{"compound": "delafossite CuInO2", "space_group": "R-3m", "measured": "volume = 13.60 Å³/atom (diffraction)", "method": "PET-OMat-S (machine-learned potential)", "volume per atom [Å³ per atom]": 14.2}
{"compound": "PdCu2", "space_group": "C2/m", "system": "+2.4% uniaxial deformation along [100]", "method": "SOGGA", "volume per atom [Å³ per atom]": 12.4}
{"compound": "CaMg2Ga2", "space_group": "I4/mmm", "method": "DFT-LDA", "volume per atom [Å³ per atom]": 21.3}
{"compound": "TiAs2S6", "space_group": "R3", "system": "-0.75% biaxial strain in the (0001) plane", "method": "PET-OMAD-S+D3(BJ) (machine-learned potential)", "volume per atom [Å³ per atom]": 20.7}
{"compound": "PbSi5", "space_group": "C2/m", "method": "r2SCAN meta-GGA", "volume per atom [Å³ per atom]": 22.9}
{"compound": "Cs2Li2ZrSe4", "space_group": "C222", "method": "PET-OMAD-S (machine-learned potential)", "volume per atom [Å³ per atom]": 30.8}
{"compound": "TiGeSi", "space_group": "Fdd2", "method": "r2SCAN+rVV10", "volume per atom [Å³ per atom]": 14.8}
{"compound": "Nb2Pt", "space_group": "I4/mcm", "method": "r2SCAN+rVV10", "volume per atom [Å³ per atom]": 17.6}